First-principles data

rMS-RPBEl gives cubic Sn3ZrO [No. 221] a volume of 20.4 Å³/atom. In experiments on unstrained AlN (P63mc), the volume is 10.43 Å³/atom (diffraction). DFT-PBEsol gives AlN [Fm-3m] (-0.75% uniaxial strain along [001]) a volume of 8.2 Å³/atom. DFT-PBEsol gives monoclinic Hf3Te4 [No. 12] (at 4.5 GPa) a volume of 24.1 Å³/atom. DFT-r2SCAN predicts that Nb4Mn4Ru4Al3Ga [P-43m] has a volume of 14.1 Å³/atom. DFT-PBEsol gives monoclinic Pb7S2Se2Te3 [No. 12] a volume of 29.7 Å³/atom. DFT-r2SCAN gives orthorhombic Cu2ZnGeTe4 [No. 40] a volume of 27.2 Å³/atom. GFN1-xTB (tight binding) predicts that orthorhombic B3P2As [No. 25] (at 8 GPa) has a volume of 11.8 Å³/atom. DFT-PBEsol predicts that monoclinic MgCu2SiSSe3 [No. 8] (-0.8% equibiaxial strain in (001)) has a volume of 20.6 Å³/atom. Experimentally, ZnSnAs2 (I-42d) has a volume of 25.04 Å³/atom (diffraction). PET-MAD-S 1.6 (machine-learned potential) gives ZnSnAs2 [Cm] a volume of 25.4 Å³/atom. DFT-PBEsol predicts that monoclinic Hg3SnSe2Br6 [No. 12] has a volume of 31.7 Å³/atom. PET-OMat-S (machine-learned potential) predicts that rhombohedral ordered Mg0.2Cd0.4Hg0.4S [No. 160] has a volume of 25.8 Å³/atom. SevenNet-l3i5 (machine-learned potential) gives orthorhombic CsRbMnF5 [No. 47] a volume of 21.6 Å³/atom.